Computed values

At the DFT (r2SCAN) level, GdO₂Sc (R-3m) shows a maximum sphere-projected spin moment of 6.89 μB.
According to r²SCAN+rVV10, Br₆KOs (C2/c) has a maximum sphere-projected spin moment of 1.68 μB and an altermagnetic stabilisation energy, min E_other − min E_AM of -17 meV per magnetic atom.
At the r²SCAN+U level, Ba₃Fe₂MnO₈ (P-3m1) shows a maximum sphere-projected spin moment of 3.53 μB.
At the DFT (r2SCAN) level, CaNa₂S₄U (I-4m2) shows a maximum sphere-projected spin moment of 1.92 μB.
At the DFT (r2SCAN) level, Cr₃Mg₂S₈Y (R-3m) shows a maximum sphere-projected spin moment of 2.80 μB.
According to DFT (r2SCAN), Pd₃V (Pmmn) has a maximum sphere-projected spin moment of 1.55 μB.
According to r²SCAN+U, MoO₈ScSr₄ (P2/m) has a maximum sphere-projected spin moment of 0.52 μB.
At the r²SCAN+rVV10 level, ordered CsGdSe₁.₅S₀.₅ (P3m1) shows a maximum sphere-projected spin moment of 6.99 μB.
At the r²SCAN+rVV10 level, CsCeCdSe3 (Cmcm) shows a maximum sphere-projected spin moment of 1.02 μB and an altermagnetic stabilisation energy, min E_other − min E_AM of -0.5 meV per magnetic atom.
According to DFT (r2SCAN), EuSn₃ (Pm-3m) has a maximum sphere-projected spin moment of 6.83 μB.
According to r²SCAN+U, GdNiO₃Rb (Cmcm) has a maximum sphere-projected spin moment of 6.85 μB and an altermagnetic stabilisation energy, min E_other − min E_AM of -10 meV per magnetic atom.
According to DFT (r2SCAN), europium digermanide (EuGe₂) (Cmmm) has a maximum sphere-projected spin moment of 6.79 μB.
According to DFT (r2SCAN), FeCoSb6 (C2/m) has a maximum sphere-projected spin moment of 1.53 μB and an altermagnetic stabilisation energy, min E_other − min E_AM of -1.1 meV per magnetic atom.
According to r²SCAN+U, K3AgNi2F9 (C2/m) has a maximum sphere-projected spin moment of 1.68 μB.
At the r²SCAN+U+rVV10 level, Cl₅FeMgTl (C2/c) shows a maximum sphere-projected spin moment of 3.51 μB.
At the DFT (r2SCAN) level, AuTiV (P4/nmm) shows a maximum sphere-projected spin moment of 1.69 μB.
At the DFT (r2SCAN) level, Ni₂SY₈ (C2/m) shows a maximum sphere-projected spin moment of 0.14 μB.
According to r²SCAN+U, AgCu₂O₇Sr₂Y (Ima2) has a maximum sphere-projected spin moment of 0.56 μB, an average spin splitting in the highest 1 eV of occupied states of 0.007 eV, an avg. spin splitting (CBM to CBM + 1 eV) of 0.002 eV and an altermagnetic stabilisation energy, min E_other − min E_AM of -1.1 meV per magnetic atom.
According to DFT (r2SCAN), Sr2MnPd3Sb4 (P-4m2) has a maximum sphere-projected spin moment of 4.09 μB.
At the r²SCAN+U level, silver ferrite (AgFeO₂) (C2/c) shows a maximum sphere-projected spin moment of 3.98 μB and an altermagnetic stabilisation energy, min E_other − min E_AM of -3.5 meV per magnetic atom.
According to r²SCAN+U, cobalt(II) sulfate (CoSO₄) (I-4) has a maximum sphere-projected spin moment of 2.54 μB. Measurements on CoSO4 (β, Pnma) find an ordered moment of 3.8 μB (for Co, 4.2 K).
At the r²SCAN+U level, CoIrO₆Sr₂ (P-1) shows a maximum sphere-projected spin moment of 2.64 μB and an altermagnetic stabilisation energy, min E_other − min E_AM of -6.4 meV per magnetic atom.
According to DFT (r2SCAN), PdPt₅V₄ (P4/mmm) has a maximum sphere-projected spin moment of 1.11 μB.
According to r²SCAN+U+rVV10, I₃RbV (P6₃cm) has a maximum sphere-projected spin moment of 2.66 μB, an average spin splitting in the highest 1 eV of occupied states of 0.002 eV, an avg. spin splitting (CBM to CBM + 1 eV) of 0.005 eV and an altermagnetic stabilisation energy, min E_other − min E_AM of 0.2 meV per magnetic atom. In the lab, it shows an ordered moment of 1.44 μB (for V, neutron diffraction).
According to r²SCAN+U, AmCu₂O₇Sr₂Tl (Pmm2) has a maximum sphere-projected spin moment of 5.43 μB.
According to DFT (r2SCAN), FeRhSiTi (F-43m) has a maximum sphere-projected spin moment of 1.73 μB.
According to DFT (r2SCAN), Mn2Pd5Sb (Pbam) has a maximum sphere-projected spin moment of 4.26 μB and an altermagnetic stabilisation energy, min E_other − min E_AM of -12 meV per magnetic atom.
At the DFT (r2SCAN) level, IrMoO6 (P21/c) shows a maximum sphere-projected spin moment of 0.56 μB, an average spin splitting in the highest 1 eV of occupied states of 0.014 eV and an avg. spin splitting (CBM to CBM + 1 eV) of 0.012 eV.
According to r²SCAN+U, MoNiO₆Ti (P4₂nm) has a maximum sphere-projected spin moment of 1.68 μB and an altermagnetic stabilisation energy, min E_other − min E_AM of -5.0 meV per magnetic atom.
At the r²SCAN+U+rVV10 level, Hg2CoBr6 (C2/c) shows a maximum sphere-projected spin moment of 2.60 μB.
At the DFT (r2SCAN) level, AlB₂Fe₅Zr₂ (Pbam) shows a maximum sphere-projected spin moment of 1.97 μB, an average spin splitting in the highest 1 eV of occupied states of 0.026 eV, an avg. spin splitting (CBM to CBM + 1 eV) of 0.028 eV and a max. current spin polarization P_max of 41 %.
At the DFT (r2SCAN) level, CeMg₂Si₂ (P4/mmm) shows a maximum sphere-projected spin moment of 0.99 μB.